First-principles data

When ordered Sn₀.₂Si₀.₃Ge₀.₅ in R3m (uniaxial strain ε = -1.5% along [1-100]) is calculated with DFT (PBE), the cell volume per atom is 25 Å³ per atom. We ran DFT (PBEsol) on Hf₃Ru₃BiAs₂ in P3 (ε_biax = +3% in the (0001) plane) and found that its cell volume per atom is 18 Å³ per atom. We ran MACE-MPA-0 (machine-learned potential) on Cs₃MoF₆ in Fm-3m (at p = 15 GPa) and found that its cell volume per atom is 19 Å³ per atom. When chalcopyrite LiInTe2 in I-42d is calculated with PBE+D3, the cell volume per atom is 33 Å³ per atom. We ran rigid-ion Morse (force field) on BaZrSn₂O₇ in Imma and found that its cell volume per atom is 14 Å³ per atom. When W2Mo2Se3Te5 in P3m1 (+1.6% biaxial strain in the (0001) plane) is calculated with rev-vdW-DF2, the cell volume per atom is 24 Å³ per atom. When unstrained ZnS (8-layer polytype, P63mc) is measured, the volume is 19.71 Å³/atom (diffraction). We ran PET-OMat-S (machine-learned potential) on 8H-zinc sulfide in P6₃mc (ε_biax = +2.4% in the (0001) plane) and found that its cell volume per atom is 21 Å³ per atom. When Eu₂AgGa₁₀Si₂ in P4/nbm is calculated with PBE+U, the cell volume per atom is 20 Å³ per atom. We ran PBE+D3(BJ) on ordered Sn₀.₅Si₀.₅O₂ in P2 and found that its cell volume per atom is 15 Å³ per atom. When MgZnO2 in Pmn21 (+3% uniaxial strain along [010]) is calculated with PBE+D3(BJ), the cell volume per atom is 13 Å³ per atom. Experiment gives unstrained PbO (P4/nmm) a volume of 19.65 Å³/atom (30 K, diffraction). We ran PBE+D3(BJ) on alpha-lead(II) oxide (ε_biax = -1% in the (001) plane) and found that its cell volume per atom is 20 Å³ per atom. When ordered W₀.₅Mo₀.₅ in Cmme (ε_biax = +0.75% in the (001) plane) is calculated with DFT (PBEsol), the cell volume per atom is 16 Å³ per atom.